Calculated properties

Formula, Space group, Case, Method, Result, lab value
Nb5Al2C3, No. 166, +2.25% biaxial strain in the (0001) plane, DFT-PBEsol, cell volume per atom 14 Å³ per atom, -
RbLiF2, C2/c, +1.6% uniaxial strain along [100], DFT-PBEsol, a-axis lattice constant 5.880 angstrom; cell length b 11.07 angstrom; length of lattice vector c 7.742 angstrom; calculated density 3.457 g/cm³; mean distance to the closest neighbouring atom 2.075 angstrom; d_min(Li–first shell) 1.816 angstrom, "RbLiF2 (C2/c): a = 5.83, b = 11.16, c = 7.86 Å (diffraction, on the paper's own axes)"